Task: estimate the r²SCAN result for Bi2Pd (#140).
Answer: volume 25 Å³/atom
When Bi2Pd (I4/mmm) is measured, the volume is 24.46 Å³/atom (diffraction).

Q: What does r²SCAN give for TiBe2O4 (#64)?
A: The volume is 8 Å³/atom.

Q: What does r²SCAN+rVV10 give for BaNbF7 (P21/m)?
A: The volume is 14 Å³/atom.

Task: estimate the r²SCAN+D4 result for Hg3S2O7 (#1).
Answer: volume 18 Å³/atom